Computed values

Crystal  Space group  System  Functional  Remark  Result  experimental value
orthorhombic ZrMoIr2Si2(100) surface  No. 31  d_slab = 3.8 Å  MACE-MPA-0 (machine-learned potential)  -  specific surface energy 2.23 J m-2  -
monoclinic ordered Zr0.5Ti0.5O2(100) surface  No. 4  d_slab = 9.7 Å  LDA  -  avg. NN distance r_NN 1.931 angstrom; slab thickness between the outermost nuclei 8.996 angstrom; shortest interatomic distance d_min 1.774 angstrom  -
HfZrO4  I41/a  -  PBEsol  -  enthalpy of mixing ΔH_mix from the P42/nmc end members HfO2 and ZrO2 0.360 meV atom⁻¹  -
cubic LiSc2Pt  No. 225  -  r2SCAN  -  electronic DOS in a window of about ±0.2 eV centered on the Fermi energy 0.719 states/eV per atom; Fermi velocity averaged over the Fermi surface 2.302 10⁵ m/s  -
trigonal ordered Hf0.5Ti0.5Te2  No. 164  -  PBEsol  -  electronic DOS in a window of about ±0.4 eV centered on the Fermi energy 0.384 states/eV per atom  -
tetragonal Mn2ZnAl  No. 123  -  PET-OMat-S (machine-learned potential)  -  compression modulus 103 GPa  -
monoclinic Co2Al3  No. 12  Co-site Fe (FeCo), dopant: Fe, 25%  PBEsol  -  lattice constant a 8.596 angstrom; unit cell dimension b 2.741 angstrom; lattice constant c 6.467 angstrom; average distance from the dopant site to its 12 nearest neighbors 2.581 angstrom; relative change in volume per atom -0.095 %  -
GaAl2N3  P3m1  -  TASK  -  theoretical widest band gap in the vicinity of the Fermi level 4.326 eV; theoretical gap between the highest occupied and lowest unoccupied levels 4.326 eV  GaAl2N3 (alloy, P63mc): band gap = 4.87 eV (film, optical transmittance and reflectance)
BiSbTe3  -  Se substituting for Te (next to 2 Bi and 1 Sb) in a sheet, 1 in 12  HSE06@PBE  -  theoretical widest band gap in the vicinity of the Fermi level 1.213 eV; theoretical gap between the highest occupied and lowest unoccupied levels 1.213 eV  -
rhombohedral PbSnSeTe  No. 160  -  PBE  -  atomic volume 31.6 Å^3/atom  -
tetragonal Ga3As2P(100) surface  No. 119  d_slab = 8.0 Å  PBE0@PBE  -  theoretical band gap 2.43 eV  -
ReSSe  -  2D sheet  SCAN  -  electronic DOS in a window of about ±0.4 eV centered on the Fermi energy 0.557 states/eV per atom  -
YTi2Ga4  I4/mmm  (101) surface, 8.3 Å film  optB88-vdW  -  electronic DOS in a window of about ±0.2 eV centered on the Fermi energy 0.763 states/eV per atom  -
MnP  -  film with its surfaces parallel to the (100) planes, t ≈ 10 Å, outermost P atoms replaced with As  PBEsol  -  magnetic moment per atom 0.89 Bohr magnetons per atom  -
GaAl5N6  P31m  (10-10) surface, 14.1 Å film  SevenNet-l3i5 (machine-learned potential)  -  specific surface energy 2.22 J m-2  -
rhombohedral CdSnS3  No. 148  Cd-site Tl (TlCd), 1/6 substitution  PBE  doubtful: the moment doesn't fit the electron count, so bands are partly filled on this k-mesh  total magnetic moment per cell 0.875 μB; largest single-site spin moment (m_max) 0.139 μB  -